NiTi5N3 [P4/mmm] was studied in r²SCAN, where its shear modulus equals 102 GPa and its Young's modulus equals 263 GPa.
Ca4MnSe5 [R-3m] was studied in r2SCAN+rVV10, where its volume equals 24.5 Å³/atom.
Sc3Al [P63/mmc] was studied in r²SCAN, where its net moment equals 0.41 μB/atom.
Within PBE, GdTaO4 [P2/c] is found to have a net moment of 0.00 μB/atom. As measured, GdTaO4 (C2/c) has a saturation moment per atom of 1.147 μB (powder, saturating magnetisation at 2 K and 9 T).
Ca2IrN3 [I4mm] was studied in PBE, where its density equals 5.51 g/cm³, its energy above competing phases equals -4 meV/atom, its cohesive energy equals 5.05 eV/atom and its states at Fermi level equals 0.04 per eV per atom.
Within r²SCAN, layered perovskite rubidium tetrafluoromanganate(II) is found to have a largest atomic moment of 4.21 μB, a magnetisation of 0.00 T and a lead of parallel spins over the best other order of -33 meV per magnetic atom.
K2MgBeF6 [Fm-3m] was studied in PBE, where its calculated least direct gap equals 7.33 eV.
Within r²SCAN, ThMnNi4 [Cmmm] is found to have a net moment of 0.77 μB/atom.
Within r²SCAN, Th3Sn2N [P4/mbm] is found to have a volume of 25.8 Å³/atom.
Sr(OH)F·2H2O [Pmc21] was studied in r2SCAN+rVV10, where its energy of formation equals -1.75 eV/atom.
Within HSE06, NaAuTe4 [P21/c] is found to have a calculated band gap of 0.41 eV.
Within r²SCAN, GdNi4P2 [P42/mnm] is found to have a density of 8.37 g/cm³, a cohesive energy of 5.03 eV/atom and a states at Fermi level of 0.73 per eV per atom.
RbAl(SeO4)2 [P-1] was studied in r²SCAN, where its density equals 3.55 g/cm³ and its cohesive energy equals 4.07 eV/atom.
Within r2SCAN+rVV10, Cs2Li3I5 [C2/m] is found to have a density of 4.04 g/cm³, an energy above competing phases of 0 meV/atom and a cohesive energy of 2.91 eV/atom.
Within PBE, PaUTi [P63/mmc] is found to have a volume of 20.1 Å³/atom.
Within r2SCAN+rVV10, Ta3Nb2S2 [I4/mmm] is found to have an energy of formation of -0.69 eV/atom.
KMn2N2 [I4/mmm] was studied in r²SCAN, where its largest atomic moment equals 3.04 μB, its magnetisation equals 0.00 T, its size of the spin polarisation at Fermi level equals 0.0 % and its lead of parallel spins over the best other order equals -281.4 meV per magnetic atom.
Li2PtSe2 [C2/m] was studied in r2SCAN+rVV10, where its density equals 6.62 g/cm³ and its cohesive energy equals 3.90 eV/atom.
Within r²SCAN, K4ZnP2 [R-3m] is found to have a calculated least direct gap of 1.41 eV.
Within r²SCAN, CaEu4Br4F6 [I4/mmm] (gap: HSE06, wavelength: 589, thickness: 500) is found to have a calculated Kane energy of the transition across the least direct gap of 0.14 eV.
Tl2AgAuS2 [P-1] was studied in HSE06, where its calculated least direct gap equals 1.45 eV.
BaNi3V2O8(OH)2 [R-3m] was studied in r2SCAN+U, where its energy of formation equals -2.01 eV/atom.
Within r2SCAN fit to orders, Fe2GeS4 (iron germanium sulfide) [I-42m] (transition: Néel) is found to have a Curie-Weiss temperature by the fit to orders of -1538 K, a magnon bandwidth by the fit to orders of 118 meV and a magnon speed by the fit to orders of 30.6 km/s.
Within r²SCAN, Ba2Bi4O9 [Cm] is found to have a density of 7.87 g/cm³, an energy above competing phases of 102 meV/atom, a cohesive energy of 4.22 eV/atom and a states at Fermi level of 0.12 per eV per atom.
NaAlSiS4 [I-4] was studied in PBE, where its volume equals 24.3 Å³/atom.
FeAlBr6 [R3] was studied in r2SCAN+rVV10, where its energy of formation equals -0.96 eV/atom.
Within r2SCAN+rVV10, Zn(OH)2 (zinc hydroxide) [Cmc21] is found to have a calculated least direct gap of 2.67 eV.
Li2PbOs2O7 [I4/mmm] was studied in r²SCAN, where its volume equals 11.2 Å³/atom.
CaPtIn [Pnma] was studied in PBE, where its volume equals 22.9 Å³/atom. In the lab, CaPtIn (Pnma) shows a volume of 22.16 Å³/atom (diffraction).
Zr2P [Pnma] was studied in r²SCAN, where its net moment equals 0.00 μB/atom.
MnFe2C [Pnma] was studied in r²SCAN, where its largest atomic moment equals 2.83 μB, its magnetisation equals 2.22 T, its size of the spin polarisation at Fermi level equals 9 % and its lead of parallel spins over the best other order equals 52 meV per magnetic atom.
Within HSE06+D3, CdAsO2Br [P1] is found to have a net moment of 0.00 μB/atom.